DFT results

DFT (r2SCAN) run on tetragonal PbSn2Cd2Te5 (I4mm) finished: V/N = 31 Å3/atom
WC run on Ca2SnO4 (I4/mmm), at 16 GPa finished: V/N = 12 Å3/atom [experimental value: Ca2SnO4 (Pbam) at ambient pressure: volume = 13.02 Å³/atom (diffraction)]
DFT (r2SCAN) run on tetragonal Rb4HfSe4 (I-42m), (001) plane strained biaxially by +0.75% finished: V/N = 50 Å3/atom
r2SCAN+D3(BJ) run on rhombohedral CaPS3 (R-3) finished: V/N = 23 Å3/atom
DFT-PBEsol run on cubic RuPtP (F-43m) finished: V/N = 14 Å3/atom
MACE-MPA-0 (machine-learned potential) run on Ba8LaYS10 (P4) finished: V/N = 31 Å3/atom
DFT (r2SCAN) run on cubic Pd3Al (Pm-3m) finished: V/N = 15 Å3/atom
PET-MAD-S 1.6+D3(BJ) (machine-learned potential) run on monoclinic Pt5PdS12 (C2/m) finished: V/N = 19 Å3/atom
r2SCANh run on BiGa2FeO6 (R3) (remark: not the ground state) finished: V/N = 11 Å3/atom
PET-OMAD-S (machine-learned potential) run on K3NaAu2As2 (Pm), at 8 GPa finished: V/N = 22 Å3/atom
SevenNet-0 (machine-learned potential) run on rhombohedral silver aluminium diselenide (AgAlSe2) (R3m) finished: V/N = 26 Å3/atom [experimental value: AgAlSe2 (I-42d): volume = 23.83 Å³/atom (diffraction)]
DFT (r2SCAN) run on Pb2CPNIBr (Pm) finished: V/N = 29 Å3/atom
DFT (r2SCAN) run on tetragonal TiRh4Zn2Ge (I4mm) finished: V/N = 14 Å3/atom
PET-OMat-S (machine-learned potential) run on tetragonal Mn5Ga2Si (I4/mmm) finished: V/N = 12 Å3/atom
EAM (force field) run on Ag5Au2 (C2/m), -2% biaxial strain in the (100) plane finished: V/N = 17 Å3/atom
PET-OMat-S (machine-learned potential) run on hexagonal TiCoSi (P-62m) finished: V/N = 13 Å3/atom
PET-OMat-S (machine-learned potential) run on orthorhombic V5ZnC2 (Immm) finished: V/N = 11 Å3/atom
CHGNet 0.3.0 (machine-learned potential) run on trigonal Ba3ScFe2O9 (P-3m1) finished: V/N = 14 Å3/atom
DFT-PBEsol run on monoclinic Pb2S3 (P2_1/c), under 1 GPa finished: V/N = 24 Å3/atom
r2SCAN+D3(BJ) run on monoclinic C4MnNO5 (C2/c) finished: V/N = 15 Å3/atom
SevenNet-l3i5 (machine-learned potential) run on cubic PrVO3 (Pm-3m) finished: V/N = 12 Å3/atom [experimental value: volume = 11.77 Å³/atom (diffraction)]
DFT-PBEsol run on tetragonal V2CrIr2CuGa2 (P-4m2) finished: V/N = 13 Å3/atom
rVV10 run on monoclinic C6H9N3S2 (P2_1), (001) plane strained biaxially by -1.5% finished: V/N = 11 Å3/atom
DFT-PBEsol run on orthorhombic Sc2PSbO8 (Cmmm) finished: V/N = 11 Å3/atom